Calculated properties

- C15 Pt2Tm: r²SCAN0 lattice constant a 7.552 Å [experimental value: a = 7.556 Å (MgCu2 type (C15))]
- Pb4(BO3)2(SO4) [P21/c]: r²SCAN0 lattice constant a 6.983 Å, lattice constant b 15.831 Å, lattice constant c 9.525 Å, cell angle β 109.65 degrees
- Co3Nb [P63mc]: r²SCANh lattice constant a 4.769 Å, lattice constant c 15.603 Å
- β-strontium carbodiimide [R-3m]: r²SCAN0 lattice constant a 3.967 Å, lattice constant c 15.034 Å [experimental value: a = 3.973, c = 15.028 Å (293 K, diffraction)]
- NaCrSi2O6 [C2/c]: revTPSS lattice constant a 9.648 Å, lattice constant b 8.736 Å, lattice constant c 5.288 Å, cell angle β 107.45 degrees [experimental value: a = 9.567, b = 8.695, c = 5.263 Å (10 K, neutron powder diffraction, on the paper's own axes)]
- AuCdCsS2 [Cmme]: GGA-PBE lattice constant a 6.840 Å, lattice constant b 14.197 Å, lattice constant c 6.219 Å [experimental value: a = 6.583, b = 14.055, c = 6.037 Å (diffraction, on the paper's own axes)]
- USi2 [I41/amd]: HSE06 lattice constant a 3.933 Å, lattice constant c 14.657 Å [experimental value: a = 3.922, c = 14.154 Å (diffraction)]
- BiNbO4 [Pnna]: r²SCANh lattice constant a 5.693 Å, lattice constant b 11.715 Å, lattice constant c 5.001 Å [experimental value: a = 5.683, b = 11.717, c = 4.985 Å (diffraction, on the paper's own axes)]
- K2WO4 (potassium wolframate) [C2/m]: HSE06+D3 lattice constant a 12.254 Å, lattice constant b 6.021 Å, lattice constant c 7.451 Å, cell angle β 115.55 degrees [experimental value: a = 12.39, b = 6.105, c = 7.56 Å (crystal structure determination, on the paper's own axes)]
- AlAu2Hf [Fm-3m]: GGA-PBEsol lattice constant a 6.541 Å [experimental value: a = 6.55 Å (Cu2AlMn type, from two-phase alloy of this nominal composition, X-ray powder diffraction)]
- spinel mercury thiochromite: GGA-PBE lattice constant a 10.330 Å [experimental value: a = 10.235 Å (spinel)]
- FeI2 [P-3m1]: rev-vdW-DF2 lattice constant a 3.963 Å, lattice constant c 6.647 Å [experimental value: a = 4.05, c = 6.752 Å (trigonal layered CdI2-type, 300 K, powder X-ray diffraction)]
- Bi2O6Sr [P-31m]: r²SCANh lattice constant a 5.544 Å, lattice constant c 5.359 Å [experimental value: a = 5.541, c = 5.34 Å (diffraction)]
- ErSi (erbium monosilicide) [Cmcm]: PBE0 lattice constant a 4.221 Å, lattice constant b 10.404 Å, lattice constant c 3.774 Å [experimental value: a = 4.195, b = 10.353, c = 3.779 Å (diffraction, on the paper's own axes)]
- LuNi [Pnma]: PBE+D3 lattice constant a 6.810 Å, lattice constant b 4.044 Å, lattice constant c 5.275 Å
- Y-124 (Y-124): vdW-DF-cx lattice constant a 3.872 Å, lattice constant b 26.849 Å, lattice constant c 3.826 Å [experimental value: a = 3.868, b = 27.15, c = 3.834 Å (11 K, diffraction, on the paper's own axes)]
- α-germanium monotelluride: PBE0 lattice constant a 4.173 Å, lattice constant c 11.120 Å [experimental value: a = 4.162, c = 10.672 Å (polycrystal, 295 K, XRD)]
- PrPt2 [Fd-3m]: GGA-PBE lattice constant a 7.838 Å [experimental value: a = 7.709 Å]
- MnP-type iridium monosilicide [Pnma]: rVV10 lattice constant a 5.611 Å, lattice constant b 3.335 Å, lattice constant c 6.333 Å [experimental value: a = 5.558, b = 3.211, c = 6.273 Å (diffraction, on the paper's own axes)]
- cubic double perovskite barium zinc tungstate: GGA-PBEsol lattice constant a 8.079 Å [experimental value: a = 8.122 Å (experimental value quoted from Iwakura et al.)]
- LiFePO4 (lithium ferrophosphate) [Pnma]: optB86b-vdW lattice constant a 10.266 Å, lattice constant b 6.000 Å, lattice constant c 4.690 Å [experimental value: a = 10.322, b = 6.003, c = 4.686 Å (olivine, Pnma setting, powder XRD refinement, on the paper's own axes)]
- chalcopyrite zinc tin diarsenide: SCAN lattice constant a 5.849 Å, lattice constant c 11.746 Å [experimental value: a = 5.852, c = 11.705 Å (tetragonal)]
- witherite (BaCO3) [Pnma]: GGA-PBE lattice constant a 6.578 Å, lattice constant b 5.351 Å, lattice constant c 8.956 Å [experimental value: a = 5.31 Å (oP20, on the paper's own axes)]
- Tl3VS4 (thallium vanadium sulfide) [I-43m]: LAK lattice constant a 7.791 Å [experimental value: a = 7.497 Å (cubic)]
- AsKSe2 [Cc]: optB88-vdW lattice constant a 7.791 Å, lattice constant b 10.439 Å, lattice constant c 12.814 Å, cell angle β 109.08 degrees
- B2 AuTm: HSEsol lattice constant a 3.500 Å [experimental value: a = 3.516 Å (CsCl type, 298 K)]
- Ag2Lu [I4/mmm]: revPBE lattice constant a 3.710 Å, lattice constant c 9.272 Å [experimental value: a = 3.628, c = 9.113 Å (MoSi2 type)]
- B2Nd3Ni13 [P6/mmm]: r²SCAN+rVV10 lattice constant a 4.974 Å, lattice constant c 10.795 Å [experimental value: a = 5.005, c = 10.904 Å (hexagonal, X-ray diffraction)]
- CsCl-type AgY: vdW-DF-cx lattice constant a 3.588 Å [experimental value: a = 3.619 Å (300 K)]
- Magnéli phase tetravanadium heptoxide: LAK lattice constant a 5.586 Å, lattice constant b 6.895 Å, lattice constant c 7.005 Å, cell angle α 63.37 degrees, cell angle β 71.63 degrees, cell angle γ 76.51 degrees [experimental value: a = 5.504 Å (four-circle X-ray diffraction, on the paper's own axes)]
- RbBO2 [R-3c]: BLYP lattice constant a 13.384 Å, lattice constant c 8.252 Å [experimental value: a = 13.21, c = 7.78 Å]
- Cu2ZnSnSe4 (copper zinc tin selenide) [I-42m]: LDA lattice constant a 5.597 Å, lattice constant c 11.189 Å [experimental value: a = 5.696, c = 11.385 Å]